Computed values

Task: estimate the r2SCAN result for monoclinic C2NV4 (space group #13).
Answer: density 5.82 g/cm³, energy above competing phases 40 meV/atom, cohesive energy 6.34 eV/atom and states at Fermi level 0.62 per eV per atom

Q: What does r2SCAN give for rhombohedral B2Ca3Ni7 (space group #166)?
A: The bulk modulus is 114 GPa.

Task: estimate the the Hubbard-I limit (on PBEsol, with multiplets scaled to measurement) result for rhombohedral EuNaS2 (space group #166).
Answer: charge-transfer energy from the filled bands to the 4f shell 1.53 eV and valence of the lanthanide in the Hubbard-I limit 3

Task: estimate the PBE result for calcite-type TiBO3 (space group R-3c).
Answer: shear modulus 69 GPa and Young's modulus 183 GPa

Task: estimate the r2SCAN result for D019 MoRh3 (space group P63/mmc).
Answer: density 12.00 g/cm³, cohesive energy 5.75 eV/atom and states at Fermi level 0.84 per eV per atom

Task: estimate the r2SCAN result for KLaCu2Sb2 (space group C2/m).
Answer: volume 26.3 Å³/atom

Task: estimate the r2SCAN result for ThRu2P2 (space group I4/mmm).
Answer: formation energy -1.08 eV/atom

Task: estimate the r2SCAN result for tetragonal CuGe2MnTh (space group #129).
Answer: density 9.00 g/cm³, energy above competing phases 39 meV/atom, cohesive energy 4.68 eV/atom and states at Fermi level 0.32 per eV per atom

Q: What does HSE06 give for tetragonal Ba2ClF3 (space group #129)?
A: The calculated band gap is 7.14 eV.

Task: estimate the r2SCAN result for hexagonal ordered Hf0.5Zr0.5Co3B2 (space group #191).
Answer: magnetic moment 0.00 μB/atom

Q: What does r2SCAN+U give for triclinic F4LiMn (space group #1)?
A: The formation energy is -2.85 eV/atom.

Q: What does HSE06 give for hexagonal CaOTeZn (space group #186)?
A: The calculated band gap is 2.43 eV.

Task: estimate the PBE result for Fe2InSn3 (space group Fmm2).
Answer: density 8.39 g/cm³, energy above competing phases 37 meV/atom, cohesive energy 3.57 eV/atom and states at Fermi level 0.67 per eV per atom

Task: estimate the HSE06 result for monoclinic Sr(OH)2·H2O (space group #7).
Answer: calculated band gap 6.63 eV

Q: What does r2SCAN+rVV10 give for HgTlSi5As3 (space group P3m1)?
A: The shear modulus is 17 GPa and the Young's modulus is 43 GPa.

Q: What does PBEsol, harmonic give for Zr3Sn (space group Pm-3m)?
A: The lowest optical phonon at Γ (negative if imaginary) by PBEsol is 149 cm⁻¹, the highest phonon at Γ without the LO shift by PBEsol is 187 cm⁻¹, the lowest phonon among the waves that double the cell (negative if imaginary) by PBEsol is 58 cm⁻¹, the most imaginary phonon (negative, or 0 if there is none) by PBEsol is -11 cm⁻¹ and the top of the phonon spectrum by PBEsol is 206 cm⁻¹.